Computed values

Within DFT-PBEsol, the Al-Ga compound AlGa [No. 166] (at the lattice parameters of MgGa) (remark: doubtful) is found to have a c-axis resistivity–mean free path product of 5.370 10⁻¹⁶ Ω m².
Within DFT-r2SCAN, the zirconium molybdenum nitride ZrMo2N3 [No. 129] is found to have a mean atomic volume of 10.7 A^3/atom.
Within SevenNet-l3i5 (machine-learned potential), the Co-Pt-Ni compound CoPt2Ni [No. 10] (+1.2% biaxial strain parallel to (001)) is found to have a mean atomic volume of 13.8 A^3/atom.
Within PET-OMAD-S (machine-learned potential), the Sc-Ru-In compound Sc2RuIn [No. 123] (under 4.5 GPa) is found to have a mean atomic volume of 17.9 A^3/atom. In the lab, Sc2RuIn (P4/mmm) at ambient pressure shows a volume of 19.23 Å³/atom (293 K, diffraction).
Within DFT-HSE06, the lanthanum silver selenide LaAgSe2 [No. 10] is found to have a theoretical smallest direct gap of 2.704 eV.
Within PET-OMat-S (machine-learned potential), ZnSe [Pmmn] is found to have a mean atomic volume of 25.8 A^3/atom. Experimentally, ZnSe (F-43m) has a volume of 22.76 Å³/atom (diffraction).
Within MACE-MPA-0 (machine-learned potential), Ta3Pd [Pm-3n] is found to have a Hill shear modulus of 72.50 GPa, a Young's modulus (Voigt–Reuss–Hill average) of 195.3 GPa, an elastic stiffness constant C11 of 354.2 GPa, an elastic stiffness constant C12 of 142.3 GPa, an elastic stiffness constant C44 of 56.03 GPa and a νH of 0.347.
Within DFT-PBEsol, YSeCl [No. 216] (at the lattice parameters of LaSeCl) is found to have a median energy of optical excitations of 4.957 eV.
ScGaAl2N4 [Cm] (-3% uniaxial strain along [001]) was studied in HSE06+BSE, where its refractive index at 589 nm including excitonic effects equals 2.426.
Within DFT-r2SCAN, YSeO3F [P21/m] (+0.75% uniaxial strain along [100]) is found to have a frequency of the lowest Γ-point optical mode (negative values denote imaginary frequencies) of 49.15 cm⁻¹, an average ε∞ of 2.810 and a direction-averaged n(0) of 1.676.
NaSnCl3 (sodium trichlorostannate) [No. 161] was studied in DFT-PBEsol, where its average ε∞ equals 3.751, its direction-averaged n(0) equals 1.937 and its ne − no equals -0.005.
Within DFT-r2SCAN, the Zr-Pd-Cu compound Zr2PdCu [No. 123] is found to have a N(E) within ~0.2 eV of EF of 1.041 states/eV per atom and a Fermi velocity averaged over the Fermi surface of 3.294 10⁵ m/s.
the beryllium cadmium zinc sulfide BeCd2ZnS4 [No. 160] was studied in DFT-PBEsol (remark: without LO-TO splitting), where its maximum zone-center phonon frequency (no LO-TO splitting) equals 602 cm⁻¹.
Within DFT-HSE06, the barium silver oxide BaAg2O2 [No. 141] is found to have a mean atomic volume of 18.8 A^3/atom.
Within HISS, the Zr-Ti-Ag compound ZrTi2Ag [No. 123] is found to have a theoretical Eg of 0.00 eV.
Within DFT-PBEsol, the barium silver silicide BaAgSi3 [No. 107] is found to have a frequency of the lowest Γ-point optical mode (negative values denote imaginary frequencies) of 109.0 cm⁻¹, a phonon contribution to the basal-plane electrical resistivity at 300 K of 12.68 μΩ-cm, a c-axis electron-phonon resistivity at 300 K of 64.71 μΩ-cm, a λe-ph of 0.357 and an electron MFP at 300 K of 11.41 nm.